Calculated properties

r2SCAN meta-GGA run on RbKO₂ [Pmmn, No. 59] finished: first-step weight loss due to O₂ release = 5.1 %
DFT (PBE) run on wolframite-type ScNbO4 [P2/c] finished: ΔHf = -3.07 eV atom⁻¹
r2SCAN meta-GGA run on ZrTi₂O [Cmmm, No. 65] finished: ΔHf = -1.56 eV atom⁻¹
DD-r2SCANH with spin-orbit coupling run on CsAlCl₄ [I4̄, No. 82] finished: Eg^dir − Eg (DD-r2SCANH) = 0.21 eV
r2SCAN meta-GGA run on ScHSe [P6̄m2, No. 187] finished: net spin moment = 0.00 Bohr magnetons per atom
DFT (PBE) run on Gd2CuSi [Fm-3m] finished: largest local moment = 7.12 μ_B, saturation magnetisation μ_0M_s = 1.97 T, absolute spin polarisation at the Fermi level = 7 %, energy advantage of parallel spin alignment over the best alternative arrangement = 27 meV per magnetic atom
HSEsol run on stishovite (SiO₂) [P4₂/mnm, No. 136] finished: atomic volume = 7.6 A^3/atom [experiment: volume = 7.77 Å³/atom (300 K, diffraction)]
DFT (PBE) run on zircon-type SmCrO₄ finished: atomic volume = 14.2 A^3/atom [experiment: volume = 13.88 Å³/atom (diffraction)]
r2SCAN meta-GGA run on ZnAl₃SiN₅ [P1, No. 1] finished: density = 3.91 g/cm³, E_compound − E_competing phases = 8 meV atom⁻¹, cohesive energy of the solid = 5.44 eV atom⁻¹
r2SCAN+U run on Fe₃O₂F₅ [C222₁, No. 20] finished: net spin moment = 0.00 Bohr magnetons per atom
HSEsol run on BaMgI₄ [P2₁/c, No. 14] finished: atomic volume = 42.2 A^3/atom
r2SCAN meta-GGA run on SrRu₂P₂ [I4/mmm, No. 139] finished: atomic volume = 18.4 A^3/atom